GFN1-xTB (tight binding) run on germanium-I finished: Vickers hardness predicted by an empirical model = 5.123 GPa, longitudinal sound velocity vl (polycrystalline) = 4.816 km s⁻¹, transverse elastic wave velocity in the polycrystal = 2.619 km s⁻¹, Debye temperature from elastic constants = 300.0 K; vs experiment: Knoop hardness 780 kgf/mm², or 7.65 GPa (diamond, 300 K), longitudinal speed of sound 5.32 km/s, transverse speed of sound 3.18 km/s (298 K, quasi-isotropic), Debye temperature 374 K
MACE-MPA-0 (machine-learned potential) run on diamond cubic elemental silicon finished: Vickers hardness predicted by an empirical model = 7.427 GPa, longitudinal sound velocity vl (polycrystalline) = 8.158 km s⁻¹, transverse elastic wave velocity in the polycrystal = 4.642 km s⁻¹, Debye temperature from elastic constants = 562.0 K; vs experiment: Knoop hardness 1150 kgf/mm² (diamond, 300 K), longitudinal speed of sound 9 km/s (cubic), transverse speed of sound 5.84 km/s (approximate, anisotropic), Debye temperature 645 K (compiled low-temperature limit)
rev-vdW-DF2 run on In2Al2P3Sb (Amm2), Ima2 order finished: Vickers hardness predicted by an empirical model = 4.920 GPa, longitudinal sound velocity vl (polycrystalline) = 5.096 km s⁻¹, transverse elastic wave velocity in the polycrystal = 2.845 km s⁻¹, Debye temperature from elastic constants = 319.6 K
GGA-PBE run on zinc-blende InSb (F-43m) finished: Vickers hardness predicted by an empirical model = 2.925 GPa, longitudinal sound velocity vl (polycrystalline) = 3.417 km s⁻¹, transverse elastic wave velocity in the polycrystal = 1.895 km s⁻¹, Debye temperature from elastic constants = 189.6 K; vs experiment: microindentation hardness 220 kgf/mm², longitudinal speed of sound 3.4 km/s, transverse speed of sound 1.91 km/s (293 K), Debye temperature 203 K
PET-OMAD-S+D3(BJ) (machine-learned potential) run on 3C-gallium(III) phosphide finished: Vickers hardness predicted by an empirical model = 6.884 GPa, longitudinal sound velocity vl (polycrystalline) = 5.822 km s⁻¹, transverse elastic wave velocity in the polycrystal = 3.265 km s⁻¹, Debye temperature from elastic constants = 401.6 K; vs experiment: Knoop hardness 9.45 GPa (25 g load, varies by ±1550 MPa with indenter orientation), longitudinal speed of sound 6.32 km/s (298 K), transverse speed of sound 3.75 km/s, Debye temperature 436 K (calorimetric, low-temperature limit)
PET-MAD-S 1.6 (machine-learned potential) run on zinc-blende aluminium antimonide finished: Vickers hardness predicted by an empirical model = 3.988 GPa, longitudinal sound velocity vl (polycrystalline) = 4.543 km s⁻¹, transverse elastic wave velocity in the polycrystal = 2.514 km s⁻¹, Debye temperature from elastic constants = 269.7 K; vs experiment: Knoop hardness 4 GPa, longitudinal speed of sound 4.91 km/s, transverse speed of sound 2.84 km/s, Debye temperature 292 K (zincblende, 300 K)
PET-OMAD-S+D3(BJ) (machine-learned potential) run on C7 Sn1 (P-43m, #215) finished: Vickers hardness predicted by an empirical model = 29.96 GPa, longitudinal sound velocity vl (polycrystalline) = 10.13 km s⁻¹, transverse elastic wave velocity in the polycrystal = 6.085 km s⁻¹, Debye temperature from elastic constants = 1008 K
LDA run on zinc-blende gallium(III) antimonide finished: Vickers hardness predicted by an empirical model = 5.225 GPa, longitudinal sound velocity vl (polycrystalline) = 4.225 km s⁻¹, transverse elastic wave velocity in the polycrystal = 2.459 km s⁻¹, Debye temperature from elastic constants = 268.1 K; vs experiment: hardness 450 kgf/mm² (zincblende), longitudinal speed of sound 4.26 km/s (298 K), transverse speed of sound 2.52 km/s, Debye temperature 266 K (zincblende, 300 K)
SevenNet-l3i5 (machine-learned potential) run on Sn3SiC4 (P-43m) finished: Vickers hardness predicted by an empirical model = 11.86 GPa, longitudinal sound velocity vl (polycrystalline) = 6.240 km s⁻¹, transverse elastic wave velocity in the polycrystal = 3.589 km s⁻¹, Debye temperature from elastic constants = 484.2 K
Tersoff (force field) run on C (carbon) (Fd-3m, #227) finished: Vickers hardness predicted by an empirical model = 86.33 GPa, longitudinal sound velocity vl (polycrystalline) = 18.53 km s⁻¹, transverse elastic wave velocity in the polycrystal = 12.75 km s⁻¹, Debye temperature from elastic constants = 2317 K; vs experiment: Vickers hardness 7000 kgf/mm² (diamond), longitudinal speed of sound 18000 m/s, or 18 km/s (diamond, average value), transverse speed of sound 12.3 km/s (diamond, derived from measured elastic constants), Debye temperature 2230 K (diamond, low-temperature value)
MACE-MPA-0 (machine-learned potential) run on As4 B1 Ga3 (P-43m, #215) finished: Vickers hardness predicted by an empirical model = 5.574 GPa, longitudinal sound velocity vl (polycrystalline) = 4.872 km s⁻¹, transverse elastic wave velocity in the polycrystal = 2.688 km s⁻¹, Debye temperature from elastic constants = 322.6 K
SevenNet-0 (machine-learned potential) run on Ga4 N3 P1 (P-43m, #215) finished: Vickers hardness predicted by an empirical model = 6.200 GPa, longitudinal sound velocity vl (polycrystalline) = 5.269 km s⁻¹, transverse elastic wave velocity in the polycrystal = 2.816 km s⁻¹, Debye temperature from elastic constants = 387.6 K